Relaxed structures from a DFT study of Cl on Si's site in Si (Fd-3m)

They can include metastable forms and reference structures, such as a clean host or a free molecule. Learned potentials proposed many of the starting structures, and made any amorphous part.

A periodic cell (ClSi53, charge -1), relaxed in r2SCAN with forces of up to 0.13 eV/Å left:
54
Lattice="8.1665 -8.1665 0 8.1665 0 8.1665 0 -8.1665 8.1665" pbc="T T T"
Si 4.707 -3.421 2.058
Si 7.354 -5.978 2.156
Si 2.147 -0.776 2.153
Si 8.797 -10.197 3.385
Si 6.095 -7.498 3.384
Si 3.35 -4.778 3.449
Si 7.452 -8.841 4.732
Si 4.725 -6.155 4.762
Si 10.167 -6.121 4.753
Si 1.972 -3.406 4.764
Si 7.426 -3.397 4.79
Si 4.723 -0.697 4.787
Si 8.754 -12.901 6.109
Si 6.086 -10.203 6.12
Si 11.506 -10.228 6.138
Si 3.393 -7.534 6.107
Si 8.805 -7.486 6.119
Si 6.063 -4.784 6.138
Si 2.574 -5.548 6.9
Si 7.363 -0.761 7.372
Si 7.426 -11.56 7.483
Si 4.731 -8.864 7.484
Si 10.166 -8.841 7.475
Si 7.45 -6.123 7.476
Si 12.894 -6.127 7.474
Si 4.683 -3.442 7.486
Si 10.164 -3.397 7.476
Si 6.07 -12.92 8.847
Si 3.375 -10.224 8.846
Si 8.797 -10.2 8.845
Si 14.247 -10.209 8.8
Si 6.091 -7.493 8.846
Si 11.532 -7.484 8.847
Si 8.809 -4.759 8.849
Si 11.533 -12.924 8.898
Cl 8.959 -15.473 9.286
Si 10.161 -11.561 10.206
Si 7.441 -8.851 10.215
Si 12.91 -8.854 10.18
Si 4.728 -6.131 10.207
Si 10.176 -6.117 10.205
Si 7.438 -3.38 10.179
Si 11.568 -15.648 11.599
Si 8.808 -12.883 11.601
Si 14.258 -12.923 11.555
Si 6.075 -10.214 11.581
Si 11.533 -10.2 11.557
Si 8.81 -7.48 11.567
Si 12.893 -11.564 12.914
Si 10.171 -8.851 12.915
Si 7.438 -6.12 12.914
Si 14.26 -15.659 14.284
Si 11.532 -12.925 14.29
Si 8.801 -10.196 14.286

A periodic cell (ClSi53, charge -3), relaxed in HSE06:
54
Lattice="8.1665 -8.1665 0 8.1665 0 8.1665 0 -8.1665 8.1665" pbc="T T T"
Cl 8.861 -7.484 1.978
Si 4.761 -3.397 2
Si 7.233 -5.87 2.235
Si 2.311 -0.95 2.253
Si 8.867 -10.302 3.446
Si 6.032 -7.46 3.441
Si 3.407 -4.757 3.401
Si 7.493 -8.838 4.687
Si 10.2 -6.133 4.684
Si 4.708 -6.133 4.808
Si 2.032 -3.458 4.812
Si 7.493 -3.344 4.81
Si 4.824 -0.67 4.816
Si 8.887 -13.041 6.13
Si 6.133 -10.201 6.07
Si 11.607 -10.247 6.137
Si 8.847 -7.485 6.088
Si 3.289 -7.444 6.127
Si 6.084 -4.725 6.136
Si 7.505 -11.592 7.397
Si 10.219 -8.856 7.439
Si 4.738 -8.828 7.393
Si 7.476 -6.113 7.438
Si 12.959 -6.138 7.398
Si 10.19 -3.375 7.395
Si 1.712 -6.45 7.555
Si 4.762 -3.403 7.579
Si 7.824 -0.347 7.564
Si 11.41 -13.087 8.655
Si 14.453 -10.048 8.653
Si 6.111 -12.91 8.779
Si 3.417 -10.221 8.772
Si 8.836 -10.225 8.802
Si 6.105 -7.497 8.799
Si 11.588 -7.473 8.8
Si 8.858 -4.745 8.8
Si 10.209 -11.633 10.11
Si 12.997 -8.846 10.108
Si 4.7 -6.123 10.109
Si 7.486 -3.336 10.108
Si 7.475 -8.855 10.164
Si 10.219 -6.114 10.164
Si 14.279 -12.916 11.449
Si 11.583 -10.219 11.447
Si 8.847 -7.485 11.533
Si 11.666 -15.679 11.611
Si 8.821 -12.838 11.609
Si 6.118 -10.21 11.568
Si 12.931 -11.567 12.847
Si 10.237 -8.874 12.854
Si 7.459 -6.096 12.855
Si 11.562 -12.936 14.234
Si 14.406 -15.69 14.303
Si 8.805 -10.095 14.298

A periodic cell (ClSi53, charge -2, net moment 1 μB), relaxed in HSE06:
54
Lattice="8.1665 -8.1665 0 8.1665 0 8.1665 0 -8.1665 8.1665" pbc="T T T"
Cl 8.84 -7.485 1.956
Si 4.756 -3.393 2.025
Si 7.228 -5.867 2.259
Si 2.281 -0.921 2.262
Si 3.393 -4.759 3.404
Si 8.859 -10.299 3.459
Si 6.02 -7.457 3.455
Si 7.487 -8.83 4.712
Si 10.193 -6.125 4.707
Si 4.696 -6.117 4.818
Si 2.034 -3.458 4.82
Si 7.479 -3.333 4.816
Si 4.819 -0.673 4.817
Si 8.855 -13.022 6.133
Si 6.118 -10.2 6.075
Si 11.596 -10.234 6.143
Si 3.296 -7.463 6.131
Si 8.841 -7.477 6.103
Si 6.084 -4.722 6.142
Si 7.493 -11.576 7.416
Si 4.74 -8.825 7.415
Si 12.941 -6.128 7.415
Si 10.188 -3.376 7.414
Si 10.211 -8.846 7.452
Si 1.707 -6.443 7.524
Si 7.47 -6.107 7.452
Si 7.808 -0.344 7.522
Si 4.758 -3.393 7.575
Si 11.406 -13.078 8.676
Si 14.444 -10.041 8.676
Si 6.093 -12.895 8.791
Si 3.418 -10.223 8.791
Si 8.835 -10.216 8.812
Si 6.1 -7.484 8.812
Si 11.579 -7.468 8.811
Si 8.848 -4.739 8.811
Si 10.203 -11.622 10.12
Si 12.986 -8.835 10.119
Si 4.696 -6.115 10.12
Si 7.483 -3.332 10.12
Si 7.473 -8.845 10.167
Si 10.207 -6.109 10.169
Si 14.271 -12.906 11.454
Si 11.579 -10.213 11.453
Si 8.84 -7.479 11.536
Si 11.661 -15.666 11.619
Si 8.82 -12.826 11.619
Si 6.121 -10.196 11.569
Si 12.924 -11.56 12.849
Si 10.231 -8.867 12.849
Si 7.451 -6.087 12.849
Si 11.56 -12.922 14.24
Si 14.384 -15.659 14.297
Si 8.823 -10.101 14.297

A periodic cell (ClSi53, charge -1), relaxed in HSE06 with forces of up to 0.13 eV/Å left:
54
Lattice="8.1665 -8.1665 0 8.1665 0 8.1665 0 -8.1665 8.1665" pbc="T T T"
Cl 8.885 -7.452 1.496
Si 4.769 -3.396 2.036
Si 7.291 -5.905 2.173
Si 2.258 -0.877 2.174
Si 8.878 -10.244 3.428
Si 6.09 -7.453 3.427
Si 3.412 -4.754 3.416
Si 7.505 -8.827 4.717
Si 10.203 -6.13 4.713
Si 4.75 -6.117 4.787
Si 2.049 -3.416 4.789
Si 7.493 -3.367 4.789
Si 4.798 -0.673 4.789
Si 8.845 -12.941 6.125
Si 6.141 -10.19 6.092
Si 11.587 -10.209 6.138
Si 3.39 -7.486 6.126
Si 8.855 -7.477 6.109
Si 6.123 -4.746 6.137
Si 2.084 -6.079 7.404
Si 7.489 -0.68 7.429
Si 7.487 -11.556 7.456
Si 4.774 -8.845 7.457
Si 10.214 -8.838 7.47
Si 7.494 -6.118 7.471
Si 12.934 -6.113 7.454
Si 4.775 -3.393 7.512
Si 10.219 -3.401 7.454
Si 6.095 -12.887 8.813
Si 11.559 -12.94 8.829
Si 3.443 -10.238 8.813
Si 8.844 -10.201 8.834
Si 14.326 -10.172 8.823
Si 6.132 -7.489 8.834
Si 11.578 -7.469 8.834
Si 8.864 -4.755 8.835
Si 10.2 -11.57 10.186
Si 7.487 -8.845 10.2
Si 12.95 -8.824 10.186
Si 4.762 -6.133 10.186
Si 10.223 -6.11 10.2
Si 7.507 -3.384 10.185
Si 14.298 -12.922 11.539
Si 11.578 -10.2 11.538
Si 11.625 -15.673 11.596
Si 8.828 -12.874 11.596
Si 6.129 -10.203 11.578
Si 8.855 -7.478 11.559
Si 12.937 -11.562 12.9
Si 10.219 -8.847 12.906
Si 7.485 -6.114 12.906
Si 14.322 -15.646 14.299
Si 11.565 -12.934 14.256
Si 8.855 -10.177 14.298

A periodic cell (ClSi53, net moment 3 μB), relaxed in HSE06 with forces of up to 0.11 eV/Å left:
54
Lattice="8.1665 -8.1665 0 8.1665 0 8.1665 0 -8.1665 8.1665" pbc="T T T"
Si 4.765 -3.402 2.016
Si 7.324 -5.963 2.147
Si 2.204 -0.844 2.147
Si 8.844 -10.24 3.406
Si 6.091 -7.488 3.406
Si 3.403 -4.764 3.386
Si 7.493 -8.838 4.723
Si 10.2 -6.134 4.72
Si 2.045 -3.411 4.75
Si 4.754 -6.121 4.751
Si 7.484 -3.391 4.751
Si 4.776 -0.682 4.752
Si 8.83 -12.926 6.081
Si 6.127 -10.205 6.089
Si 11.575 -10.213 6.112
Si 3.404 -7.502 6.084
Si 8.847 -7.486 6.101
Si 6.12 -4.758 6.113
Si 2.144 -6.019 7.309
Si 7.391 -0.779 7.314
Si 7.487 -11.562 7.447
Si 4.769 -8.845 7.447
Si 12.926 -6.125 7.448
Si 10.209 -3.409 7.447
Si 10.209 -8.847 7.454
Si 7.486 -6.124 7.454
Si 4.765 -3.401 7.477
Si 6.1 -12.904 8.797
Si 11.564 -12.936 8.812
Si 3.429 -10.234 8.797
Si 8.843 -10.207 8.82
Si 14.3 -10.199 8.816
Si 6.126 -7.49 8.819
Si 11.569 -7.481 8.819
Si 8.851 -4.764 8.819
Cl 8.848 -15.65 9.488
Si 10.202 -11.575 10.165
Si 7.483 -8.85 10.178
Si 12.936 -8.839 10.166
Si 4.758 -6.132 10.165
Si 10.213 -6.12 10.177
Si 7.493 -3.397 10.167
Si 14.287 -12.927 11.526
Si 11.572 -10.212 11.525
Si 8.848 -7.485 11.534
Si 11.603 -15.653 11.571
Si 8.848 -12.898 11.571
Si 6.126 -10.207 11.553
Si 12.93 -11.569 12.89
Si 10.213 -8.85 12.879
Si 7.484 -6.12 12.879
Si 8.866 -10.21 14.249
Si 14.292 -15.634 14.25
Si 11.566 -12.936 14.254

A periodic cell (ClSi53, charge +3), relaxed in DD-RSH-CAM:
54
Lattice="8.1665 -8.1665 0 8.1665 0 8.1665 0 -8.1665 8.1665" pbc="T T T"
Si 4.766 -3.4 2.069
Si 7.258 -5.9 2.282
Si 2.287 -0.925 2.305
Si 8.775 -10.237 3.435
Si 6.095 -7.559 3.434
Si 3.393 -4.774 3.387
Si 2.073 -3.397 4.749
Si 4.765 -0.705 4.75
Si 7.487 -8.845 4.809
Si 4.769 -6.095 4.75
Si 10.204 -6.128 4.805
Si 7.462 -3.403 4.75
Si 8.809 -12.901 6.085
Si 6.116 -10.218 6.144
Si 11.563 -10.196 6.124
Si 3.428 -7.529 6.091
Si 8.847 -7.486 6.15
Si 6.136 -4.769 6.125
Si 2.155 -6.008 7.333
Si 7.342 -0.819 7.314
Si 4.767 -3.399 7.446
Si 7.507 -11.547 7.491
Si 4.79 -8.826 7.491
Si 10.21 -8.847 7.481
Si 7.486 -6.122 7.479
Si 12.906 -6.142 7.494
Si 10.19 -3.426 7.494
Cl 8.857 -15.587 8.559
Si 6.096 -12.9 8.8
Si 3.432 -10.233 8.799
Si 8.854 -10.193 8.849
Si 6.144 -7.48 8.849
Si 11.581 -12.918 8.887
Si 14.278 -10.219 8.901
Si 11.553 -7.492 8.851
Si 8.841 -4.78 8.851
Si 10.213 -11.539 10.193
Si 12.893 -8.852 10.2
Si 7.496 -8.839 10.192
Si 4.797 -6.12 10.191
Si 10.204 -6.13 10.194
Si 7.483 -3.437 10.198
Si 11.601 -15.581 11.599
Si 8.916 -12.9 11.598
Si 14.28 -12.922 11.588
Si 6.14 -10.193 11.554
Si 11.577 -10.223 11.589
Si 8.849 -7.486 11.552
Si 12.929 -11.572 12.946
Si 10.205 -8.839 12.894
Si 7.497 -6.129 12.893
Si 14.264 -15.603 14.252
Si 11.574 -12.925 14.311
Si 8.896 -10.232 14.256

A periodic cell (ClSi53, charge +2, net moment 1 μB), relaxed in DD-RSH-CAM:
54
Lattice="8.1665 -8.1665 0 8.1665 0 8.1665 0 -8.1665 8.1665" pbc="T T T"
Si 4.766 -3.4 2.063
Si 7.278 -5.915 2.254
Si 2.258 -0.894 2.26
Si 8.799 -10.234 3.433
Si 6.097 -7.534 3.434
Si 3.395 -4.772 3.395
Si 7.486 -8.847 4.793
Si 4.763 -6.105 4.76
Si 10.207 -6.125 4.789
Si 2.061 -3.402 4.758
Si 7.468 -3.397 4.76
Si 4.769 -0.696 4.759
Si 8.811 -12.908 6.094
Si 6.119 -10.214 6.136
Si 11.566 -10.201 6.126
Si 3.423 -7.525 6.097
Si 8.848 -7.485 6.137
Si 6.131 -4.766 6.127
Si 2.148 -6.016 7.337
Si 7.354 -0.812 7.315
Si 7.497 -11.551 7.488
Si 4.783 -8.837 7.49
Si 10.209 -8.845 7.479
Si 7.488 -6.123 7.479
Si 12.915 -6.133 7.493
Si 4.763 -3.402 7.463
Si 10.2 -3.418 7.492
Cl 8.873 -15.604 8.559
Si 6.106 -12.906 8.814
Si 3.426 -10.227 8.812
Si 8.853 -10.197 8.845
Si 6.138 -7.48 8.846
Si 11.558 -7.49 8.848
Si 8.843 -4.774 8.848
Si 11.574 -12.926 8.893
Si 14.283 -10.215 8.899
Si 10.205 -11.545 10.203
Si 7.49 -8.844 10.192
Si 12.903 -8.844 10.207
Si 4.79 -6.128 10.203
Si 10.209 -6.124 10.194
Si 7.489 -3.429 10.206
Si 8.848 -7.485 11.546
Si 11.598 -15.607 11.599
Si 8.892 -12.902 11.6
Si 14.281 -12.922 11.583
Si 6.138 -10.195 11.56
Si 11.576 -10.22 11.584
Si 12.928 -11.572 12.943
Si 10.204 -8.839 12.894
Si 7.495 -6.129 12.894
Si 14.272 -15.61 14.261
Si 11.572 -12.929 14.305
Si 8.89 -10.227 14.262

A periodic cell (ClSi53, charge +1), relaxed in DD-RSH-CAM with forces of up to 0.17 eV/Å left:
54
Lattice="8.1665 -8.1665 0 8.1665 0 8.1665 0 -8.1665 8.1665" pbc="T T T"
Si 4.754 -3.412 2.045
Si 7.303 -5.94 2.204
Si 2.225 -0.867 2.205
Si 8.818 -10.235 3.417
Si 6.098 -7.513 3.416
Si 3.39 -4.777 3.395
Si 7.478 -8.852 4.76
Si 4.749 -6.126 4.759
Si 10.203 -6.13 4.761
Si 2.042 -3.415 4.757
Si 7.461 -3.406 4.751
Si 4.762 -0.701 4.753
Si 8.808 -12.925 6.1
Si 6.118 -10.213 6.121
Si 11.558 -10.213 6.12
Si 3.404 -7.525 6.103
Si 8.841 -7.492 6.118
Si 6.118 -4.774 6.12
Si 7.322 -0.851 7.29
Si 2.129 -6.034 7.353
Si 7.477 -11.565 7.477
Si 4.767 -8.854 7.479
Si 10.2 -8.851 7.472
Si 7.48 -6.132 7.471
Si 12.916 -6.135 7.482
Si 4.747 -3.418 7.467
Si 10.199 -3.42 7.48
Cl 8.954 -15.538 8.643
Si 6.101 -12.919 8.819
Si 3.411 -10.232 8.817
Si 8.842 -10.21 8.836
Si 6.124 -7.49 8.837
Si 11.555 -7.493 8.841
Si 8.838 -4.777 8.839
Si 11.567 -12.933 8.882
Si 14.268 -10.232 8.88
Si 10.197 -11.558 10.203
Si 7.478 -8.856 10.186
Si 12.907 -8.847 10.201
Si 4.775 -6.137 10.203
Si 10.201 -6.13 10.192
Si 7.485 -3.426 10.202
Si 8.839 -7.495 11.542
Si 11.585 -15.638 11.583
Si 8.863 -12.914 11.584
Si 14.281 -12.932 11.574
Si 6.122 -10.209 11.553
Si 11.567 -10.219 11.573
Si 12.923 -11.576 12.931
Si 10.194 -8.85 12.897
Si 7.485 -6.139 12.896
Si 14.272 -15.632 14.264
Si 11.564 -12.939 14.292
Si 8.868 -10.233 14.263

A periodic cell (ClSi53, net moment 1 μB), relaxed in DD-RSH-CAM:
54
Lattice="8.1665 -8.1665 0 8.1665 0 8.1665 0 -8.1665 8.1665" pbc="T T T"
Si 4.765 -3.402 2.018
Si 7.336 -5.969 2.159
Si 2.197 -0.836 2.16
Si 8.841 -10.242 3.399
Si 6.092 -7.491 3.398
Si 3.4 -4.768 3.381
Si 7.49 -8.843 4.723
Si 4.754 -6.119 4.746
Si 10.202 -6.13 4.72
Si 2.048 -3.414 4.746
Si 7.478 -3.386 4.751
Si 4.778 -0.687 4.751
Si 8.826 -12.93 6.084
Si 6.124 -10.209 6.092
Si 11.573 -10.214 6.114
Si 3.403 -7.504 6.085
Si 8.847 -7.486 6.096
Si 6.119 -4.759 6.114
Si 2.172 -5.992 7.296
Si 7.377 -0.791 7.319
Si 7.488 -11.563 7.451
Si 4.769 -8.846 7.451
Si 10.206 -8.847 7.45
Si 7.486 -6.127 7.45
Si 12.925 -6.128 7.452
Si 4.764 -3.402 7.48
Si 10.206 -3.409 7.451
Si 6.109 -12.915 8.803
Si 11.572 -12.929 8.826
Si 3.419 -10.226 8.803
Si 8.846 -10.206 8.82
Si 14.294 -10.206 8.826
Si 6.127 -7.488 8.819
Si 11.564 -7.487 8.819
Si 8.846 -4.768 8.818
Cl 8.882 -15.611 9.395
Si 10.202 -11.57 10.17
Si 7.484 -8.849 10.173
Si 12.928 -8.844 10.169
Si 4.764 -6.132 10.17
Si 10.209 -6.123 10.173
Si 7.489 -3.405 10.169
Si 14.288 -12.931 11.537
Si 6.128 -10.203 11.548
Si 11.568 -10.211 11.536
Si 8.846 -7.488 11.532
Si 11.604 -15.654 11.569
Si 8.845 -12.894 11.57
Si 12.928 -11.571 12.893
Si 10.206 -8.849 12.882
Si 7.484 -6.129 12.881
Si 14.295 -15.638 14.26
Si 11.566 -12.934 14.259
Si 8.863 -10.204 14.26

A periodic cell (ClSi53, charge -1), relaxed in DD-RSH-CAM:
54
Lattice="8.1665 -8.1665 0 8.1665 0 8.1665 0 -8.1665 8.1665" pbc="T T T"
Cl 8.831 -7.496 1.923
Si 4.754 -3.393 2.039
Si 7.237 -5.878 2.278
Si 2.27 -0.909 2.28
Si 3.386 -4.764 3.4
Si 8.855 -10.303 3.467
Si 6.017 -7.465 3.464
Si 7.486 -8.834 4.731
Si 10.193 -6.123 4.727
Si 4.695 -6.104 4.817
Si 2.047 -3.46 4.822
Si 7.469 -3.332 4.815
Si 4.82 -0.684 4.813
Si 8.831 -13.015 6.124
Si 6.113 -10.205 6.084
Si 11.597 -10.233 6.147
Si 3.306 -7.485 6.118
Si 8.84 -7.478 6.113
Si 6.085 -4.722 6.145
Si 7.492 -11.574 7.426
Si 4.743 -8.825 7.426
Si 12.935 -6.125 7.424
Si 10.19 -3.381 7.424
Si 10.213 -8.848 7.457
Si 1.704 -6.451 7.476
Si 7.471 -6.104 7.457
Si 4.76 -3.393 7.573
Si 11.401 -13.084 8.695
Si 14.448 -10.034 8.689
Si 6.088 -12.893 8.799
Si 3.421 -10.226 8.799
Si 8.835 -10.213 8.813
Si 6.106 -7.482 8.813
Si 11.58 -7.473 8.814
Si 8.845 -4.737 8.816
Si 10.199 -11.619 10.118
Si 12.986 -8.834 10.122
Si 4.7 -6.12 10.12
Si 7.483 -3.329 10.121
Si 7.477 -8.841 10.166
Si 10.206 -6.112 10.163
Si 14.266 -12.901 11.448
Si 11.583 -10.219 11.448
Si 8.841 -7.476 11.532
Si 11.663 -15.656 11.626
Si 8.828 -12.823 11.623
Si 6.127 -10.192 11.564
Si 12.926 -11.559 12.848
Si 10.236 -8.871 12.83
Si 7.446 -6.082 12.831
Si 11.567 -12.914 14.244
Si 14.371 -15.634 14.284
Si 8.85 -10.11 14.286
Si 7.809 -8.506 15.632

A periodic cell (ClSi53, charge -3), relaxed in DD-RSH-CAM:
54
Lattice="8.1665 -8.1665 0 8.1665 0 8.1665 0 -8.1665 8.1665" pbc="T T T"
Cl 8.861 -7.485 1.978
Si 4.761 -3.397 1.999
Si 7.235 -5.872 2.236
Si 2.31 -0.949 2.254
Si 8.864 -10.302 3.448
Si 6.031 -7.463 3.442
Si 3.407 -4.758 3.402
Si 7.493 -8.838 4.687
Si 10.2 -6.133 4.684
Si 4.708 -6.132 4.809
Si 2.032 -3.458 4.813
Si 7.493 -3.345 4.811
Si 4.824 -0.671 4.817
Si 8.887 -13.043 6.131
Si 6.133 -10.2 6.07
Si 11.608 -10.248 6.139
Si 8.847 -7.485 6.089
Si 3.288 -7.444 6.129
Si 6.083 -4.724 6.138
Si 7.507 -11.591 7.395
Si 10.219 -8.856 7.437
Si 4.74 -8.826 7.391
Si 7.475 -6.113 7.436
Si 12.957 -6.139 7.396
Si 10.188 -3.377 7.393
Si 1.706 -6.455 7.557
Si 4.762 -3.403 7.581
Si 7.829 -0.342 7.566
Si 11.408 -13.089 8.653
Si 14.456 -10.046 8.651
Si 6.111 -12.911 8.775
Si 3.417 -10.22 8.768
Si 8.837 -10.223 8.802
Si 6.106 -7.496 8.799
Si 11.587 -7.474 8.8
Si 8.858 -4.746 8.8
Si 10.211 -11.633 10.107
Si 12.998 -8.847 10.106
Si 4.7 -6.121 10.107
Si 7.485 -3.336 10.107
Si 7.476 -8.855 10.163
Si 10.219 -6.114 10.163
Si 14.279 -12.916 11.449
Si 11.584 -10.219 11.448
Si 8.847 -7.485 11.534
Si 11.667 -15.677 11.612
Si 8.824 -12.838 11.611
Si 6.119 -10.209 11.569
Si 12.931 -11.567 12.848
Si 10.237 -8.875 12.853
Si 7.458 -6.095 12.854
Si 11.562 -12.937 14.234
Si 14.408 -15.69 14.304
Si 8.804 -10.093 14.299

A periodic cell (ClSi53, charge -2, net moment 1 μB), relaxed in DD-RSH-CAM:
54
Lattice="8.1665 -8.1665 0 8.1665 0 8.1665 0 -8.1665 8.1665" pbc="T T T"
Cl 8.839 -7.485 1.956
Si 4.756 -3.393 2.024
Si 7.229 -5.868 2.259
Si 2.28 -0.92 2.262
Si 3.394 -4.759 3.405
Si 8.858 -10.299 3.46
Si 6.02 -7.459 3.456
Si 7.487 -8.83 4.712
Si 10.193 -6.125 4.706
Si 4.696 -6.117 4.819
Si 2.034 -3.458 4.821
Si 7.479 -3.333 4.817
Si 4.819 -0.673 4.819
Si 8.854 -13.023 6.135
Si 6.119 -10.199 6.075
Si 11.596 -10.235 6.144
Si 3.294 -7.463 6.133
Si 8.841 -7.476 6.103
Si 6.083 -4.721 6.144
Si 7.494 -11.575 7.415
Si 4.741 -8.825 7.414
Si 12.94 -6.128 7.413
Si 10.187 -3.377 7.413
Si 10.211 -8.847 7.451
Si 1.702 -6.449 7.526
Si 7.47 -6.107 7.451
Si 7.814 -0.338 7.524
Si 4.758 -3.393 7.577
Si 11.403 -13.081 8.673
Si 14.448 -10.038 8.673
Si 6.093 -12.896 8.789
Si 3.417 -10.222 8.789
Si 8.835 -10.216 8.812
Si 6.101 -7.484 8.812
Si 11.578 -7.468 8.812
Si 8.848 -4.739 8.812
Si 10.204 -11.623 10.118
Si 12.987 -8.835 10.117
Si 4.695 -6.115 10.118
Si 7.482 -3.331 10.118
Si 7.473 -8.845 10.167
Si 10.207 -6.109 10.169
Si 14.271 -12.905 11.453
Si 11.579 -10.213 11.453
Si 8.84 -7.479 11.537
Si 11.662 -15.665 11.62
Si 8.821 -12.826 11.619
Si 6.121 -10.196 11.569
Si 12.924 -11.56 12.849
Si 10.232 -8.868 12.849
Si 7.451 -6.086 12.848
Si 11.56 -12.923 14.239
Si 14.385 -15.659 14.299
Si 8.823 -10.099 14.299

A periodic cell (ClSi53, charge -1, net moment 2 μB), relaxed in DD-RSH-CAM:
54
Lattice="8.1665 -8.1665 0 8.1665 0 8.1665 0 -8.1665 8.1665" pbc="T T T"
Cl 8.878 -7.459 1.49
Si 4.771 -3.394 2.036
Si 7.298 -5.915 2.166
Si 2.248 -0.869 2.167
Si 8.876 -10.245 3.429
Si 6.087 -7.454 3.426
Si 3.412 -4.756 3.415
Si 7.509 -8.822 4.714
Si 10.199 -6.134 4.71
Si 4.753 -6.116 4.79
Si 2.05 -3.416 4.789
Si 7.493 -3.371 4.79
Si 4.794 -0.673 4.79
Si 8.846 -12.94 6.129
Si 6.143 -10.188 6.089
Si 11.586 -10.21 6.143
Si 3.392 -7.484 6.13
Si 8.855 -7.478 6.112
Si 6.122 -4.745 6.144
Si 2.075 -6.088 7.405
Si 7.494 -0.675 7.428
Si 7.491 -11.549 7.457
Si 4.781 -8.841 7.457
Si 10.215 -8.836 7.471
Si 7.496 -6.118 7.47
Si 12.93 -6.118 7.454
Si 4.773 -3.392 7.517
Si 10.214 -3.404 7.453
Si 6.097 -12.888 8.807
Si 11.553 -12.946 8.82
Si 3.443 -10.236 8.807
Si 8.851 -10.2 8.838
Si 14.331 -10.17 8.816
Si 6.132 -7.482 8.838
Si 11.578 -7.472 8.839
Si 8.859 -4.755 8.839
Si 10.208 -11.572 10.185
Si 7.487 -8.845 10.196
Si 12.952 -8.83 10.182
Si 4.759 -6.126 10.185
Si 10.22 -6.111 10.198
Si 7.502 -3.381 10.184
Si 14.301 -12.924 11.544
Si 11.575 -10.197 11.544
Si 11.624 -15.671 11.594
Si 8.83 -12.875 11.594
Si 6.131 -10.2 11.581
Si 8.853 -7.479 11.558
Si 12.937 -11.562 12.901
Si 10.217 -8.842 12.91
Si 7.49 -6.117 12.91
Si 14.323 -15.646 14.301
Si 11.563 -12.937 14.255
Si 8.855 -10.177 14.3

A periodic cell (ClSi53, charge -1), relaxed in DD-RSH-CAM with forces of up to 0.25 eV/Å left:
54
Lattice="8.1665 -8.1665 0 8.1665 0 8.1665 0 -8.1665 8.1665" pbc="T T T"
Cl 8.86 -7.472 1.926
Si 4.769 -3.397 2.032
Si 7.27 -5.897 2.301
Si 2.27 -0.897 2.301
Si 3.401 -4.765 3.391
Si 8.857 -10.303 3.464
Si 6.03 -7.476 3.465
Si 7.492 -8.842 4.741
Si 10.215 -6.117 4.732
Si 4.706 -6.105 4.808
Si 2.061 -3.461 4.809
Si 7.482 -3.328 4.803
Si 4.837 -0.683 4.802
Si 8.852 -13.001 6.125
Si 6.125 -10.209 6.098
Si 11.606 -10.227 6.133
Si 3.332 -7.48 6.122
Si 8.854 -7.477 6.105
Si 6.106 -4.726 6.132
Si 7.512 -11.57 7.439
Si 4.762 -8.822 7.438
Si 12.948 -6.133 7.434
Si 10.198 -3.385 7.435
Si 10.225 -8.846 7.451
Si 1.771 -6.397 7.476
Si 7.486 -6.107 7.452
Si 7.798 -0.367 7.476
Si 4.781 -3.385 7.56
Si 11.446 -13.054 8.705
Si 14.449 -10.048 8.702
Si 6.112 -12.904 8.801
Si 3.428 -10.221 8.801
Si 8.852 -10.203 8.818
Si 6.13 -7.481 8.818
Si 11.582 -7.473 8.818
Si 8.859 -4.751 8.819
Si 10.215 -11.603 10.127
Si 12.985 -8.833 10.129
Si 4.73 -6.118 10.127
Si 7.498 -3.347 10.127
Si 7.5 -8.833 10.176
Si 10.213 -6.12 10.175
Si 14.28 -12.901 11.469
Si 11.598 -10.22 11.469
Si 11.678 -15.645 11.625
Si 8.853 -12.821 11.626
Si 6.14 -10.192 11.551
Si 8.856 -7.476 11.552
Si 12.938 -11.561 12.867
Si 10.247 -8.874 12.851
Si 7.459 -6.085 12.852
Si 14.375 -15.651 14.29
Si 11.581 -12.917 14.259
Si 8.848 -10.123 14.292

A periodic cell (ClSi53, net moment 3 μB), relaxed in DD-RSH-CAM:
54
Lattice="8.1665 -8.1665 0 8.1665 0 8.1665 0 -8.1665 8.1665" pbc="T T T"
Si 4.765 -3.401 2.016
Si 7.33 -5.969 2.153
Si 2.197 -0.837 2.153
Si 8.839 -10.244 3.409
Si 6.088 -7.493 3.41
Si 3.402 -4.765 3.387
Si 7.497 -8.835 4.724
Si 10.196 -6.139 4.722
Si 7.483 -3.394 4.75
Si 4.755 -6.12 4.752
Si 2.047 -3.409 4.75
Si 4.773 -0.683 4.751
Si 8.828 -12.924 6.081
Si 6.128 -10.203 6.086
Si 11.575 -10.212 6.117
Si 3.406 -7.505 6.083
Si 8.846 -7.486 6.105
Si 6.12 -4.758 6.116
Si 2.141 -6.022 7.31
Si 7.395 -0.776 7.314
Si 7.489 -11.557 7.446
Si 4.775 -8.844 7.447
Si 12.921 -6.127 7.446
Si 10.206 -3.414 7.446
Si 10.209 -8.846 7.452
Si 7.487 -6.124 7.452
Si 4.766 -3.401 7.478
Si 6.104 -12.909 8.794
Si 11.563 -12.936 8.814
Si 3.424 -10.23 8.794
Si 8.845 -10.204 8.819
Si 14.3 -10.198 8.818
Si 6.13 -7.489 8.819
Si 11.565 -7.483 8.819
Si 8.85 -4.768 8.82
Cl 8.846 -15.652 9.494
Si 10.202 -11.571 10.162
Si 7.483 -8.851 10.176
Si 12.933 -8.839 10.164
Si 4.762 -6.132 10.162
Si 10.213 -6.12 10.176
Si 7.493 -3.399 10.164
Si 14.286 -12.926 11.526
Si 11.574 -10.214 11.527
Si 8.847 -7.485 11.531
Si 11.604 -15.647 11.573
Si 8.854 -12.897 11.574
Si 6.127 -10.205 11.554
Si 12.931 -11.569 12.89
Si 10.213 -8.848 12.874
Si 7.485 -6.12 12.875
Si 14.29 -15.631 14.248
Si 11.564 -12.936 14.25
Si 8.869 -10.212 14.246
